{"formula": "Zn6SSe3Te2", "sg": "No. 156", "xc": "HSE06@PBE", "computed band gap [eV]": 1.11}
{"formula": "AgLaSeTe", "sg": "No. 160", "xc": "LDA", "remark": "doubtful: the cell's symmetry or starting geometry may have kept it from a lower structure", "computed band gap [eV]": 1.46}
{"formula": "α-quartz-type carbon dioxide", "case": "at 9 gigapascals", "xc": "r2SCAN+D3(BJ)-ATM", "computed band gap [eV]": 7.17}
{"formula": "Pb6C5", "sg": "No. 12", "xc": "MS2", "computed band gap [eV]": 0.00}
{"formula": "alpha-cesium chloride", "sg": "No. 221", "xc": "GW (G0W0 from PBE)", "computed band gap [eV]": 7.95, "measured": "band gap 8.1 eV"}
{"formula": "Bi2O2Se", "sg": "I4/mmm", "xc": "HSE06@PBE", "computed band gap [eV]": 1.09}
{"formula": "LaCo5", "sg": "Cccm", "case": "-1.2% uniaxial strain along [010]", "xc": "LDA", "computed band gap [eV]": 0.00}
{"formula": "AlTlSb2", "sg": "No. 115", "case": "+4.5% shear deformation between [100] and [001]", "xc": "PBE0", "remark": "doubtful: the k-mesh, or the interpolation on it, may be too coarse", "computed band gap [eV]": 0.90}
{"formula": "GaIn2N2As", "sg": "No. 156", "xc": "HSE06", "computed band gap [eV]": 0.00}
{"formula": "SnHfO4", "sg": "No. 65", "case": "-1.2% uniaxial deformation along [001]", "xc": "HSE06@PBE", "computed band gap [eV]": 4.24}
{"formula": "zircon (ZrSiO4)", "case": "-4.5% axial strain along [110] at fixed cross-section", "xc": "PBE0@PBE", "computed band gap [eV]": 7.65, "measured": "unstrained ZrSiO4 (I41/amd): band gap 7.1 eV (estimate from synchrotron-excited luminescence spectra)"}
{"formula": "Ga3AlSc2N6", "sg": "No. 8", "case": "at 3 gigapascals", "xc": "r2SCAN", "computed band gap [eV]": 2.25}
{"formula": "W3NbSe8", "sg": "No. 187", "case": "+3% biaxial strain parallel to (0001)", "xc": "GFN1-xTB (tight binding)", "computed band gap [eV]": 0.00}
{"formula": "AlGa3As4", "sg": "No. 156", "xc": "GW (G0W0 from PBE)", "computed band gap [eV]": 1.41, "measured": "Ga0.75Al0.25As (alloy, F-43m): band gap 1.81 eV (film, 300 K, direct, reflectivity)"}
{"formula": "YInAlN3", "sg": "C2/m", "xc": "WC", "computed band gap [eV]": 1.52}
{"formula": "Pt2Co3W5", "sg": "No. 123", "xc": "rev-vdW-DF2", "computed band gap [eV]": 0.00}